Calculated properties

According to MACE-MPA-0 (machine-learned potential), orthorhombic MgZnSiO4 (No. 74) (remark: without LO-TO splitting) has a highest-frequency Γ mode without LO–TO splitting of 775 cm^-1.

At the PBE level, an atomically thin sheet of moly disulfide (using the TaS2 cell parameters) shows a valence band maximum below the vacuum level of 5.65 eV.

According to PBE, rhombohedral LiPtF6 (No. 148) (uniaxially strained by +1% along [0001], zero transverse strain) has a DOS near E_F (about ±0.2 eV) of 1.019 states/eV per atom, an E_strain of -0.116 meV per atom and a uniaxial stress (+ tensile, − compressive) of 0.459 GPa.

At the r2SCAN level, cristobalite-type boron orthophosphate shows an average volume per atom of 10.5 Å^3/atom. Measurements on it find a volume of 10.38 Å³/atom (diffraction).

At the GW (G0W0@PBE) level, trigonal ScGe2SbTe5 (No. 156) (under uniaxial strain of +1% in the [11-20] direction) shows a computed lowest direct bandgap of 0.550 eV.

According to MACE-MPA-0+D3(BJ) (machine-learned potential), trigonal Ga2AlP3 (No. 156) (+1.2% biaxial strain parallel to (0001)) (remark: without LO-TO splitting) has a highest-frequency Γ mode without LO–TO splitting of 443 cm^-1.

At the PBE level, Sr2HfMnO6 (P4/mmm) (+4.5% uniaxial strain along [100]) (remark: not the ground state) shows a computed energy band gap of 0.00 eV.

According to r2SCAN+rVV10, tetragonal HfZr3O8 (No. 115) has a ΔE_f of -3.87 eV atom⁻¹.

According to PET-OMat-S (machine-learned potential), monoclinic MnFeB8 (No. 12) has an average volume per atom of 7.3 Å^3/atom.

According to PBE, zincblende gallium monophosphide (No. 216) (-3% biaxial strain parallel to (001)) has a static k value of 12.5. When unstrained GaP (zincblende, F-43m) is measured, the static permittivity is 10.75 (1.6 K, C-O pair spectrum).

At the LDA level, orthorhombic Na9Si4 (No. 63) shows a DOS near E_F (about ±0.4 eV) of 0.262 states/eV per atom.

At the PBE level, cubic TiGeO4 (No. 216) (using the SiGeO4 cell parameters) (remark: doubtful) shows an average electron effective mass of 3.65 m0.

According to PBE, orthorhombic FeGeSi (No. 46) (collinear AFM, moments changing sign from one (110) plane to the next) has a largest on-site spin moment of 0.003 μB.

At the PBE level, rhombohedral CaZrPd4Bi2 (No. 166) (+1.5% biaxial strain parallel to (0001)) shows a DOS near E_F (about ±0.2 eV) of 0.271 states/eV per atom.

At the PBE+D3(BJ) level, tetragonal SnZnO2 (No. 99) shows a cell parameter a of 3.888 Å, a c of 4.436 Å, a mass per unit volume of 5.351 g/cm3 and a mean NN distance of 2.075 Å.

According to PBEsol, TaMoN (I-4m2) has an average volume per atom of 12.3 Å^3/atom. Measurements on TaMoN (P4/nmm) find a volume of 12.34 Å³/atom (diffraction).

According to rev-vdW-DF2, HgPNI2 (Amm2) (at 1 GPa) has a computed energy band gap of 0.88 eV.

According to SevenNet-l3i5 (machine-learned potential), orthorhombic scandium orthotantalate (No. 36) (under biaxial strain of +3% in the (001) plane, other dimensions fixed) has an E_strain of 23.42 meV per atom and a mean in-plane stress (negative in compression) of 9.020 GPa.

According to PBE, orthorhombic InGaSeTe (No. 38) has an average volume per atom of 29.0 Å^3/atom.

At the PBE level, monoclinic SnSi6Ge7 (No. 5) (-1% biaxial strain parallel to (100)) (remark: doubtful: it includes the strain energy of another functional's geometry) shows an E_strain of 7.217 meV per atom.

At the rev-vdW-DF2 level, h-BN (P63/mmc) (+1% uniaxial strain along [0001]) shows an average volume per atom of 9.0 Å^3/atom. When unstrained BN (P63/mmc) is measured, the volume is 9.04 Å³/atom (diffraction).

At the AM05 level, VHfSi2 (Pmmm) (on the lattice of VTiSi2) shows a DOS near E_F (about ±0.2 eV) of 0.589 states/eV per atom and an average electron speed at the Fermi level of 4.391 10⁵ m/s.

According to LDA, anatase-type tin(IV) oxide (No. 141) (uniaxially strained by +3% along [001], zero transverse strain) (remark: without LO-TO splitting) has a highest-frequency Γ mode without LO–TO splitting of 728 cm^-1. In experiments on unstrained SnO2 (rutile, P42/mnm), the highest zone-centre phonon is 782 cm⁻¹ (single crystal, B2g, Raman active).

At the HSE06@PBE level, tetragonal Sr2ZrSnO6 (No. 99) shows a computed energy band gap of 4.37 eV.

According to PBEsol, tetragonal GeBiSbSe4 (No. 119) (at a pressure of 4 GPa) has a cell parameter a of 5.607 Å, a c of 10.91 Å, a mass per unit volume of 6.967 g/cm3, a mean NN distance of 2.746 Å, a shortest center-to-vertex distance in the Ge coordination polyhedron of 2.672 Å and a maximum first-shell bond length around germanium of 2.809 Å.

According to PET-OMAD-S (machine-learned potential), InAu2Sb3 (P3m1) has an average volume per atom of 30.2 Å^3/atom.

According to rigid-ion Morse (force field), orthorhombic lithium metagermanate (No. 36) (-0.5% biaxial strain parallel to (010)) (remark: without LO-TO splitting) has a highest-frequency Γ mode without LO–TO splitting of 914 cm^-1.

According to PBE, half-Heusler TiPtSn has a computed energy band gap of 0.78 eV.

At the MACE-MPA-0 (machine-learned potential) level, SnSiO4 (F222) (-3% biaxial strain in the (001) plane) shows an E_strain of 6.834 meV per atom and a mean in-plane stress (negative in compression) of -2.038 GPa.

According to r2SCAN+SOC, AlN (Fm-3m) has a Poisson's ratio (Hill) of 0.162, a longitudinal sound velocity v_l (polycrystalline) of 12.06 km s⁻¹, a transverse elastic wave velocity in the polycrystal of 7.659 km s⁻¹ and a Debye temperature derived from elastic moduli of 1243 K. Measurements on AlN (P63mc) find a Poisson's ratio of 0.234 (polycrystal, ultrasonic), a longitudinal speed of sound of 10.45 km/s (ceramic, sintered, 4-6 um grains, 1-2% voids) and a transverse speed of sound of 6.396 km/s (single crystal, average of measured single-crystal elastic constants). Measurements on AlN (wurtzite, P63mc) find a Debye temperature of 1150 K.

According to PBEsol, trigonal InAuNiSn (No. 156) has an average volume per atom of 19.2 Å^3/atom.

According to PBE0@PBE, a sheet of Al2SeS has an electron affinity (EA) of 2.87 eV.